Calculated properties

When tetragonal BiFeO3 in No. 99 (+3% (001) biaxial strain) is calculated with vdW-DF-C09, the magnetic moment is 0.0 μB per atom. In the lab, BiFeO3 (perovskite) shows a saturation moment per atom of 0.01 μB (in a saturating field, 5 K, weak ferromagnetism of canted antiferromagnet, epitaxial film, SQUID magnetometry).
We ran PBE+D3(BJ) on trigonal Se in No. 154 and found that its cell volume per atom is 24 Å³ per atom. As measured, it has a volume of 26.10 Å³/atom (diffraction).